Simulation summary

crystal & space group & system & method & remark & result & measured \\
\hline
ZrFe$_{2}$SrO$_{6}$ & P4/mmm & at a pressure of 12 GPa & HSE06 & - & largest spin moment on one atom 0.873 μB & - \\
Si2CO6 & C2 & -1.5% biaxial strain in the (001) plane & LDA & - & hole mass (harmonic mean over directions) 2.886 m_e; energy relative to the unstrained cell 2.661 meV/atom; mean in-plane stress, positive in tension -2.517 GPa & - \\
L12 Pt$_{3}$Mn & Pm-3m & at a pressure of 1.5 GPa & PBE & - & lattice constant a 3.919 Å; density 17.66 g/cm³; mean distance to the nearest neighbour 2.771 Å; shortest distance from Mn to its first shell of neighbours 2.771 Å; longest distance from Mn to its first shell of neighbours 2.771 Å; change in volume -0.686 % & Pt3Mn (Pm-3m) at ambient pressure: a = 3.897 Å (diffraction) \\
AlAuSe$_{2}$ & P3m1 & - & PBE & - & density 5.869 g/cm³; mean distance to the nearest neighbour 2.482 Å; lattice constant a 4.247 Å; mean distance from the Al site to its 4 nearest neighbours 2.564 Å & - \\
InNaS$_{2}$ & R-3m & -1.2% equibiaxial strain in (0001) & LDA & - & volume 20 Å³/atom & unstrained InNaS2 (R-3m): volume = 20.76 Å³/atom (diffraction) \\
Zn$_{3}$CdO$_{4}$ & Cm & - & MACE-MPA-0 (machine-learned potential) & - & volume 13 Å³/atom & - \\
RuFeTe4 & P2/m & -1% uniaxial strain along [010] & MACE-MPA-0 (machine-learned potential) & without LO-TO splitting & highest zone-center phonon 245 cm-1 & - \\
MoNb & Cmmm & (001) plane strained biaxially by -3%, remaining dimensions unchanged & PBE & - & density of states within about 0.2 eV of the Fermi level 0.580 states/eV per atom; mean Fermi velocity 8.151 10⁵ m/s; energy relative to the unstrained cell 48.30 meV/atom; mean in-plane stress, positive in tension -16.38 GPa & - \\
TeI2 & P42/mnm & - & LDA & - & hole mass (harmonic mean over directions) 0.343 m_e; elastic constant C11 15.09 GPa; elastic constant C12 14.89 GPa; elastic constant C13 4.19 GPa; elastic constant C33 34.79 GPa & - \\
BST 50/50 (BaSrTi$_{2}$O$_{6}$) & P4/mmm & uniaxial strain ε = -0.5% along [001] & PBEsol & - & volume 12 Å³/atom & - \\
SnZr$_{2}$HfS$_{8}$ & I-4 & - & HSE06@PBE & - & calculated band gap 1.9 eV & - \\
tetragonal barium metatitanate & - & sheared by +5.4% between the [110] and [001] axes & GW (G₀W₀@PBE) & doubtful: the cells may differ in a second way, such as a distortion that only some of them made, so their differences needn't come from the stated change & calculated band gap 3.7 eV & BaTiO3 (P4mm): band gap = 3.2 eV (undoped) \\
Sn$_{2}$C$_{3}$Si$_{3}$ & P3m1 & - & PBE & doubtful & density of states within about 0.2 eV of the Fermi level 0.063 states/eV per atom & - \\
AlGaAsSb & R3m & - & HSE06@PBE & - & calculated band gap 0.8 eV & - \\
AsSbSTe$_{2}$ & - & nanosheet & PBEsol & - & mean distance to the nearest neighbour 2.767 Å; height between the outermost atoms 6.659 Å; lattice constant a 3.995 Å; lattice constant b 6.966 Å; mean distance from the As site to its 6 nearest neighbours 2.800 Å & - \\
NbWO4 & I-4m2 & - & r2SCAN & - & lattice constant a 3.983 Å; lattice constant c 8.500 Å; density 8.392 g/cm³; mean distance to the nearest neighbour 1.992 Å & - \\